CsI (Fm-3m, cubic) / DFT (PBE) / formation energy -1.57 eV/atom [lab value: CsI (Pm-3m): formation enthalpy = -342 kJ/mol (298 K)]
Cr2CsOS2 (Pmma, orthorhombic) / hybrid DFT (HSE06) / band gap by HSE06 0.82 eV
K3SiTe3 (C2/m, monoclinic) / DFT (r2SCAN) / volume 37.8 Å³/atom [lab value: volume = 37.13 Å³/atom (diffraction)]
Li2O3Sr2 (I2_13, cubic) / hybrid DFT (HSE06) / volume 15.7 Å³/atom
Br3CsNi (P6_3/mmc, hexagonal) / r²SCAN+rVV10 / magnetic moment 0.00 μB/atom
CaFe2ZrO6 (C2/c) / DFT (r2SCAN) / largest atomic moment 3.56 μB / magnetisation 0.00 T / lead of parallel spins over the best other order -252 meV per magnetic atom
URh2Ge2 (P4/nmm) / DFT (r2SCAN) / volume 17.8 Å³/atom
AgFe3O6 (P6_3/mcm, hexagonal) / r²SCAN+U / density 4.67 g/cm³ / energy above competing phases 202 meV/atom